B2CoFe (space group No. 31), (010) in-plane biaxial strain of -1.5% by PBE => a-axis length 2.946 Å, b 5.413 Å, cell parameter along the c axis 3.899 Å, crystal density 7.284 g/cm^3, nearest-neighbor distance averaged over all atoms 1.944 Å, shortest Fe–neighbor distance in the first coordination shell 2.117 Å
AlN3Sc2 (space group No. 71), constrained to the Sc2GaN3 lattice by PBEsol (remark: doubtful) => electron band mass 0.33 m0
GaN, shear strain of +1.5% between the [1-100] and [0001] directions by PBE => computed minimum direct energy gap 1.586 eV; vs experimental value: unstrained GaN (hexagonal, P63mc): band gap 3.4 eV
CN4Sn2 (space group No. 41) by PBEsol => electron band mass 0.60 m0
B2 AgMg by PBE => average volume per atom 18.5 Å³/atom; vs experimental value: volume 16.85 Å³/atom (diffraction)
ordered SrZr0.5Ti0.5O3 (space group No. 99) by PBEsol => formation energy -3.29 eV per atom
tetragonal rutile O2Sn, +1% strain applied along the [001] axis by PBEsol => average transverse strain -0.364 %
WZ InP by GFN1-xTB (tight binding) (remark: without LO-TO splitting) => highest Γ-point phonon frequency 336 cm⁻¹; vs experimental value: InP (zinc blende, F-43m): highest zone-centre phonon 305 cm⁻¹ (single crystal, 300 K, Raman scattering)
WVO4 (space group Pna21) by PBE+U => average volume per atom 11.3 Å³/atom
Fe2Mn2Ni5Pt (space group No. 99), -0.5% strain applied along the [001] axis by PBE => average volume per atom 12.2 Å³/atom
ordered Hf0.5Zr0.5Se2 (space group No. 119) by PBE => average volume per atom 27.1 Å³/atom
ordered RuCl1.5Br1.5 (space group No. 38), +3% strain applied along the [100] axis by rev-vdW-DF2 => longest Ru bond length in the first coordination shell 2.493 Å, average transverse strain -0.686 %
SZn (space group No. 156), (0001)-plane biaxial strain: -3%, cell clamped out of plane by PBEsol => electron band mass 0.18 m0; vs experimental value: unstrained SZn (phase not stated): electron mass 0.28 m_e (300 K)
wurtzite CdSe (space group P63mc) by PBE (remark: without LO-TO splitting) => highest Γ-point phonon frequency 174 cm⁻¹
S2Zr (space group No. 164) by vdW-DF-C09 => elastic modulus C33 53.96 GPa, elastic modulus C44 16.68 GPa, Hill-averaged Poisson ratio 0.213
AgCl6Cs2Sc (space group No. 164) by PBEsol => formation energy -1.86 eV per atom
Hf2O6Zr (space group No. 139), at 8 GPa by r2SCAN => a-axis length 3.540 Å, cell parameter along the c axis 15.02 Å, crystal density 9.603 g/cm^3, nearest-neighbor distance averaged over all atoms 2.164 Å, shortest O–neighbor distance in the first coordination shell 2.162 Å, longest O bond length in the first coordination shell 2.177 Å
L11 CuPt, (0001) in-plane biaxial strain of +1% by PET-MAD-S 1.6 (machine-learned potential) => average volume per atom 13.8 Å³/atom
MoReS8W2 (space group No. 187) by PBE+D3(BJ) => net spin moment 0.03 μB/atom
ordered PbZr0.5Ti0.5O3 (space group No. 25), (100)-plane biaxial strain: -2.25%, cell clamped out of plane by LDA => orientationally averaged effective hole mass (harmonic average) 0.962 m0
Lu (space group No. 194), (0001)-plane biaxial strain: +3%, cell clamped out of plane by PET-OMAD-S (machine-learned potential) => E_strained − E_unstrained 17.10 meV atom⁻¹, mean in-plane stress (negative in compression) 3.178 GPa
klockmannite CuSe (space group No. 194), (0001)-plane biaxial strain: +1.5%, cell clamped out of plane by PBE => density of electronic states g(E) within roughly 0.4 eV on either side of the Fermi level 0.391 states/eV per atom, E_strained − E_unstrained 4.914 meV atom⁻¹, mean in-plane stress (negative in compression) 2.572 GPa
NbPtAl2 (space group I-4m2), on the lattice of NbNiAl2 by LDA (VWN) => density of electronic states g(E) within roughly 0.2 eV on either side of the Fermi level 0.810 states/eV per atom, average Fermi velocity 3.009 10⁵ m/s
IrMoO5 (space group No. 38), (001) in-plane biaxial strain of -1.6% by PBEsol => density of electronic states g(E) within roughly 0.2 eV on either side of the Fermi level 0.259 states/eV per atom, E_strained − E_unstrained 13.20 meV atom⁻¹, mean in-plane stress (negative in compression) -10.09 GPa